DFT results

Al2TiHf [P4/mmm]; optB88-vdW; elastic stiffness c13 78.40 GPa; elastic stiffness c33 168.6 GPa; elastic stiffness c44 97.83 GPa; ν (Hill average) 0.258; longitudinal wave speed cL in a polycrystal 5.400 km/s; polycrystalline shear wave velocity 3.085 km/s
XeBr2 [I4/mmm]; revPBE0; calculated direct gap Eg,dir 4.321 eV
ZrPdAl [P63/mmc]; SCAN+rVV10; E_f -0.8 eV atom⁻¹
SnCdAgNaS4 [I-4], cell parameters taken from NaAgZnSnS4; HSE; calculated VBM–CBM gap 2.2 eV
Ir2PtCuAl2 [C2]; HSE; mean atomic volume 14 Å^3/atom
Tl2HSeBr [P21/m], -1.2% biaxial strain in the (001) plane; r²SCAN; maximum distance from Br to its first-shell neighbors 3.115 angstrom; (001) out-of-plane strain 1.256 %
PbLi2GeS4 [I-42m], -1.2% axial strain in the [001] direction; PET-OMAD-S (machine-learned potential); elastic strain energy 0.311 meV atom⁻¹; uniaxial stress (tension positive) -0.404 GPa
NbMnLaO6 [P312]; PET-OMat-S (machine-learned potential); mean atomic volume 14 Å^3/atom
AgGaSSe [R3m]; r²SCAN+D3(BJ); calculated VBM–CBM gap 0.0 eV; vs measured: AgGaSSe (alloy, I-42d): band gap = 2.33 eV (nanostructure, UV-vis absorption edge extrapolation)
Al3GaN3P [Amm2]; r²SCAN; maximum distance from N to its first-shell neighbors 2.027 angstrom
AcHgO6I [P312]; r²SCAN+D3(BJ) (remark: without LO-TO splitting); highest Γ-point phonon frequency 714 1/cm
SiGe [P-4m2], +2% axial strain in the [100] direction; MACE-MPA-0 (machine-learned potential); mean atomic volume 22 Å^3/atom